Computed values

- Ru<sub>3</sub>V (Imm2): mBEEF volume per atom 13.2 Å³/atom
- C<sub>8</sub>H<sub>14</sub>O<sub>4</sub> (P1), 1 GPa: PET-OMAD-S+D3(BJ) (machine-learned potential) volume per atom 7.4 Å³/atom; vs expt.: C8H14O4 (P1) at ambient pressure: volume = 8.53 Å³/atom (296 K, diffraction)
- In<sub>2</sub>Ca<sub>6</sub>O (Fm-3m), under biaxial strain of +1% in the (110) plane: hybrid DFT (HSE06) theoretical electronic band gap 0.00 eV
- Al<sub>3</sub>PtIr<sub>2</sub> (Cmmm): HISS volume per atom 13.5 Å³/atom